Calculated properties

Formula, Space group, Case, Functional, Remark, Result, observed
L21 SnFe2Ti, -, -, LAK, -, V/N 14.0 Å³ per atom, volume = 13.96 Å³/atom (diffraction)
1T-HfS2, -, +1% biaxial strain in the (0001) plane, PBE+D3(BJ), -, V/N 21.9 Å³ per atom, -
ReO3, No. 182, -, MACE-MPA-0 (machine-learned potential), -, heat of formation -1.69 eV atom⁻¹, "ReO3 (Pm-3m): formation enthalpy = -605 kJ/mol, or -1.568 eV/atom (298 K)"
Ca4CI4, No. 139, -, r2SCAN meta-GGA, -, heat of formation -1.19 eV atom⁻¹, -
NbTi, No. 166, -, PET-OMat-S (machine-learned potential), -, V/N 18.1 Å³ per atom, -
ordered Ge0.375Si0.625, No. 156, -2% biaxial strain in the (0001) plane, DFT (PBE), -, strain perpendicular to the (0001) plane 0.643 %, -
chalcopyrite InAgSe2, -, -, PET-OMat-S (machine-learned potential), -, V/N 29.0 Å³ per atom, volume = 27.27 Å³/atom (diffraction)
GaAlAs2, P3m1, at 0.5 GPa, MS2, -, mh* (harmonic average over directions) 0.196 m_e, -
V2TaMoC4, C2/m, -, r2SCAN meta-GGA, doubtful: it includes the strain energy of another functional's geometry, heat of formation -0.44 eV atom⁻¹, -
WC-type NbN, -, at 12 GPa, DFT (PBEsol), -, V/N 10.2 Å³ per atom, NbN (P-6m2) at ambient pressure: volume = 10.44 Å³/atom (diffraction)
TiN, -, +2% uniaxial strain along [001], SevenNet-l3i5 (machine-learned potential), -, V/N 9.7 Å³ per atom, unstrained TiN (Fm-3m): volume = 9.51 Å³/atom (diffraction)
rutile CrO2, P42/mnm, +1% uniaxial strain along [001], SevenNet-0 (machine-learned potential), -, "strain energy Es 0.573 meV/atom; uniaxial stress (+ tensile, − compressive) 1.814 GPa", -
ordered W0.5Mo0.5N, No. 12, +1.6% uniaxial strain along [010], DFT (PBEsol), -, "DOS near EF (about ±0.4 eV) 0.445 states/eV per atom; strain energy Es 3.985 meV/atom; uniaxial stress (+ tensile, − compressive) 8.168 GPa", -
SnTaSe4, No. 187, -, PBE+D3(BJ), -, "DOS near EF (about ±0.2 eV) 0.521 states/eV per atom; isotropically averaged Drude plasma energy 2.497 eV; bare in-plane plasma frequency ωp,ab 2.713 eV; ħω_p,c 1.997 eV; product of resistivity and electron mean free path, averaged over directions 26.25 10⁻¹⁶ Ω m²; (ρλ)_ab 21.57 10⁻¹⁶ Ω m²", -
YHF, No. 216, at 12 GPa, r2SCAN meta-GGA, -, V/N 11.8 Å³ per atom, -
hexagonal HfB2, -, at 16 GPa, AM05, -, "DOS near EF (about ±0.2 eV) 0.094 states/eV per atom; isotropically averaged Drude plasma energy 4.919 eV; bare in-plane plasma frequency ωp,ab 5.017 eV; ħω_p,c 4.718 eV; product of resistivity and electron mean free path, averaged over directions 20.88 10⁻¹⁶ Ω m²; (ρλ)_ab 20.06 10⁻¹⁶ Ω m²", -